DFT results

- Rb2In2(Te4O10)(TeO3)2 [P-1, #2], geometry optimized with r2SCAN: PBE0 computed smallest valence-to-conduction band separation at the same k-point 5.14 eV
- orthorhombic caesium lead bromide: revPBE cell length a 8.638 angstrom, length of lattice vector b 12.127 angstrom, unit cell dimension c 8.497 angstrom; vs expt.: a = 8.255, b = 11.759, c = 8.207 Å (diffraction, on the paper's own axes)
- CaCuP2O7 [P21/c], on the r2SCAN+D3 structure: HSE (remark: on the structure from r²SCAN+D3, of the electrons alone, at long wavelengths) index of refraction (n) 1.69, double refraction 0.0585
- sodium wolframate [Fd-3m, #227]: revPBE average volume per atom 14.8 A^3/atom; vs expt.: volume 13.59 Å³/atom (298 K, diffraction)